Calculated properties

AlIn₂As₂Sb [P3m1], -2.4% biaxial strain in the (0001) plane, other dimensions held by PBE+D3+SOC → calculated E_gap 0.0 eV
h-BN [P6₃/mmc], at 2 GPa by GW (G0W0@PBE) → calculated E_gap 4.8 eV [expt.: BN (h-BN, P63/mmc) at ambient pressure: band gap 6.1 eV]
TaVCSi [R3m] by PET-OMAD-S (machine-learned potential) → volume 13 Å3/atom
WMo₂Si₆ (tungsten molybdenum silicide) [C222], +1.6% uniaxial strain along [010] by PBEsol → calculated E_gap 0.0 eV
Sn7Ge2Si7 [P3m1] by r2SCAN → E_f 0.2 eV/atom
γ-Ge₃N₄ by HSE06@PBE → calculated E_gap 3.3 eV
GeSb [Fm3̄m] by PBE → E_f 0.1 eV/atom
Ni₂B (nickel boride) [I4/mcm], +2% biaxial strain in the (100) plane, other dimensions held by PET-OMAD-S (machine-learned potential) → strain energy E_s 11.63 meV atom⁻¹, half-trace of the in-plane stress tensor (compression negative) 10.49 GPa
Ba3SiO [Pm-3m] by SevenNet-l3i5 (machine-learned potential) → E_f -1.2 eV/atom
InAlCdO₄ (indium aluminum cadmium oxide) [R3m] by PBEsol → volume 12 Å3/atom
Ge₂N₂O [Cmc2₁], -2% biaxial strain in the (010) plane by revPBE+D3(BJ) → calculated minimum direct band gap 3.278 eV
Au₅Cu₃Sn₈ intermetallic [P3̄m1] by r2SCAN (remark: doubtful: it includes the strain energy of another functional's geometry) → E_f -0.1 eV/atom
TaW intermetallic [I4₁/amd] by PBE → E_f -0.1 eV/atom
Hg2Zn2S3Se [P3m1] by SevenNet-l3i5 (machine-learned potential) → compression modulus 52 GPa
BaPbZr₂O₆ (barium lead zirconium oxide) [Pmm2], +1.5% biaxial strain in the (100) plane by PBE → volume 15 Å3/atom
GaIn₇As₆Sb₂ [Pm] by PET-OMat-S (machine-learned potential) → Voigt–Reuss–Hill shear modulus 23.77 GPa, modulus of elasticity (Hill average) 60.70 GPa
In₂SeS [P6̄m2] by HSE06 → calculated E_gap 1.3 eV
SiGe [P3m1], -1% biaxial strain in the (10-10) plane by Tersoff (force field) → frequency of the lowest Γ-point optical mode (negative values denote imaginary frequencies) 102.5 1/cm
GeSe, two-dimensional crystal, -1% biaxial strain in its plane by PBE → strain energy E_s 2.019 meV atom⁻¹, average in-plane stress σ_2D (+ tensile, − compressive) -0.442 N/m
MoTl2B2 [Imm2] by PBE → electronic density of states near the Fermi level (within about 0.2 eV) 0.391 states/eV per atom
V4C3N [Pm-3m] by PBEsol → mass per unit volume 6.082 g/cm3, average nearest-neighbor distance 2.054 Å, unit-cell edge length a 4.108 Å, mean V-site bond distance (CN = 6) 2.054 Å
Mg₂CdSn₂S₅ (magnesium cadmium tin sulfide) [I4/mmm] by WC → electronic density of states near the Fermi level (within about 0.2 eV) 0.157 states/eV per atom
ZrNbO₄ (zirconium niobium oxide) [P4/mmm], +2.4% uniaxial strain along [001] by r2SCAN → volume 11 Å3/atom
ZrAlFe4 [Pmma], spins alternating (110) planes by PBEsol → total magnetic moment per atom 0.0 Bohr magnetons per atom
Mo₂ReS₆ (molybdenum rhenium sulfide) [P3m1] by PBE+D3(BJ) → volume 17 Å3/atom
HfTiN₂ (hafnium titanium nitride) [P4/mmm], +1% biaxial strain in the (001) plane by PW91 → calculated E_gap 0.0 eV
CaF₂ (calcium fluoride) [Fm3̄m] by PBE+D3 → volume 14 Å3/atom [expt.: volume 13.50 Å³/atom (100 K, diffraction)]
t-Se by HSE06@PBE → calculated E_gap 1.5 eV [expt.: band gap 1.74 eV (hexagonal, 300 K, direct)]
ZrSi₃C₂Ge₂ [P3m1] by rev-vdW-DF2 → E_f 0.1 eV/atom
Hf₂ZrTiO₈ (hafnium zirconium titanium oxide) [Pmm2], at 1.5 GPa by r2SCAN → unit-cell edge length a 3.521 Å, cell length b 7.056 Å, unit-cell parameter c 5.180 Å, mass per unit volume 8.051 g/cm3, average nearest-neighbor distance 1.991 Å, min. Ti–1NN distance 1.921 Å
V2Mo2S5Se3 [P3m1], on the lattice of W2Mo2S5Se3 by PBE+D3(BJ) → average nearest-neighbor distance 2.417 Å, mean V-site bond distance (CN = 6) 2.435 Å
Ag₂CuAl intermetallic [P4/mmm], at 16 GPa by MACE-MPA-0 (machine-learned potential) → frequency of the lowest Γ-point optical mode (negative values denote imaginary frequencies) 118.9 1/cm